Computed values

Cs4BiAsSb4 (space group Fmm2, no. 42) was studied in PET-MAD-S 1.6 (machine-learned potential), where its formation energy equals -0.52 eV/atom.
Zr3S2Se4 (space group P-3m1) was studied in GFN1-xTB (tight binding) (remark: doubtful: it relaxed to a cell whose proportions differ from the given one's by over 8%; without LO-TO splitting), where its highest zone-center phonon equals 272 cm-1.
the Ir-Ni compound IrNi (space group R-3m, no. 166) was studied in GGA-PBEsol, where its volume equals 12.5 Å³/atom.
SrMg3SnN4 (space group Cm) (+1.5% biaxial strain in the (001) plane) was studied in rMS-RPBEl, where its volume equals 14.8 Å³/atom.
BaSr2Tl3S3Cl3 (space group Cm, no. 8) was studied in HSE, where its calculated band gap equals 3.45 eV.
Within GGA-PBEsol, cesium silver rhodium chloride (Cs2AgRhCl6) (space group Fm-3m, no. 225) is found to have a volume of 25.1 Å³/atom.
Within r²SCAN, sodium thallium bromide (NaTl3Br4) (space group Cmmm, no. 65) (uniaxial [010] strain of +2%) is found to have a volume of 35.3 Å³/atom.
niobium nickel silicide (NbNi6Si) (space group P-6m2, no. 187) (fixed NbNi6Ga cell) was studied in r²SCAN, where its resistivity at 300 K equals 20.9 μΩ cm.
Mg2TeF2 (space group I4/mmm) was studied in r²SCAN, where its volume equals 15.3 Å³/atom.
ordered In0.25Ga0.25Al0.5N (space group R-3m, no. 166) (under biaxial strain of -1% in the (0001) plane) was studied in r²SCAN, where its lattice constant a equals 2.969 Å, its lattice constant c equals 29.75 Å, its density equals 6.461 g/cm³, its mean distance to the nearest neighbour equals 2.082 Å, its shortest distance from N to its first shell of neighbours equals 2.041 Å and its longest distance from N to its first shell of neighbours equals 2.259 Å.
When unstrained LuTaO4 (P2/c) is measured, the volume is 11.92 Å³/atom (diffraction). M-type LuTaO4 (space group C2/c) (-2.4% biaxial strain in the (001) plane) was studied in GGA-PBEsol, where its volume equals 11.4 Å³/atom.
Within GGA-PBEsol, the Hf-Zr-Ga compound Hf2Zr3Ga (space group P4/mmm, no. 123) is found to have a bulk modulus of 107 GPa.
Within PBEsol+SOC, the Ti-Nb-V-W compound TiNbVW (space group F-43m, no. 216) (under biaxial strain of +1.5% in the (001) plane) is found to have a density of states within about 0.2 eV of the Fermi level of 1.705 states/eV per atom and a mean Fermi velocity of 3.650 10⁵ m/s.
Measurements on NiO (rocksalt (cubic), antiferromagnetic, Fm-3m) find an ordered moment of 1.77 μB (for Ni). nickelous oxide (space group Cmcm, no. 63) was studied in GGA-PBEsol, where its highest zone-centre vibration of the computed cell equals 456.7 cm⁻¹ and its largest spin moment on one atom equals 1.262 μB.
Within HSE, alpha-NaFeO2-type SrHfN2 is found to have a volume of 14.1 Å³/atom.
RbAgPbF6 (space group P312) was studied in GGA-PBEsol, where its calculated band gap equals 1.00 eV.
Within GGA-PBEsol, SiGe (space group I212121) is found to have a calculated smallest direct gap of 0.598 eV.
Within r²SCAN, ordered K1.5Rb0.5GeAs2 (space group Cm, no. 8) is found to have a hole mass (harmonic mean over directions) of 1.050 m_e, a highest zone-centre vibration of the computed cell of 271.4 cm⁻¹ and an energy of mixing from Rb2GeAs2 and K2GeAs2 in the Ibam structure of 2.736 meV/atom.
Within SOGGA, TiWAl (space group I4mm) is found to have a density of states within about 0.2 eV of the Fermi level of 1.033 states/eV per atom, a mean Fermi velocity of 2.349 10⁵ m/s, a Drude plasma energy (mean over directions) of 3.427 eV, a Drude plasma energy (in the basal plane) of 3.903 eV, a Drude plasma energy (along c) of 2.184 eV and a resistivity times mean free path, ρλ (mean over directions) of 11.37 10⁻¹⁶ Ω m².
barium calcium molybdenum oxide (Ba2CaMoO6) (space group C2/m, no. 12) was studied in optB86b-vdW, where its calculated smallest direct gap equals 2.328 eV.
Within rVV10, Br3F (space group Cmc21, no. 36) (at p = 2 GPa) (remark: without LO-TO splitting) is found to have a highest zone-center phonon of 344 cm-1.
Within WC, magnesium indium selenide (space group I-42m, no. 121) is found to have a calculated band gap of 0.94 eV.
Within PET-OMat-S (machine-learned potential), the V-Zn-Al compound VZnAl2 (space group I-4m2, no. 119) is found to have a formation energy of -0.18 eV/atom.
MgHfN2 (space group R-3m) (at 7.5 GPa) was studied in GGA-PBEsol (remark: without LO-TO splitting), where its highest zone-center phonon equals 671 cm-1.